Calculated properties

We ran PET-OMat-S (machine-learned potential) on NbAl12 (Im-3) and found that its enthalpy of formation is -0.09 eV atom⁻¹. We ran GFN1-xTB (tight binding) on rhodium and found that its average volume per atom is 14.2 Å3/atom. As measured, it has a volume of 13.75 Å³/atom (diffraction). We ran PET-OMAD-S (machine-learned potential) on 2H-copper aluminum oxide (remark: without LO-TO splitting) and found that its ω_max(Γ) is 825 cm-1. Measurements on CuAlO2 (delafossite, R-3m) find a highest zone-centre phonon of 767 cm⁻¹ (powder, Raman spectroscopy). We ran DFT (PBEsol) on NaBiF6 (Fm-3m) (on the lattice of NaSbF6) and found that its theoretical direct band gap is 2.906 eV. When Ge2Si3C5 (P3m1) is calculated with GFN1-xTB (tight binding), the theoretical band gap E_g is 2.71 eV. When cubic barium zirconate (Pm-3m) (+2% uniaxial deformation along [111], cell otherwise fixed) is calculated with MACE-MPA-0 (machine-learned potential), the elastic strain energy is 4.645 meV per atom and the applied uniaxial stress (σ > 0 for tension) is 4.733 GPa. When WNb2VO8 (Pm) (+3% uniaxial strain along [100]) is calculated with hybrid DFT (HSE06), the theoretical band gap E_g is 0.00 eV. When Al3NPAs (Imm2) is calculated with PET-MAD-S 1.6 (machine-learned potential) (remark: without LO-TO splitting), the ω_max(Γ) is 549 cm-1.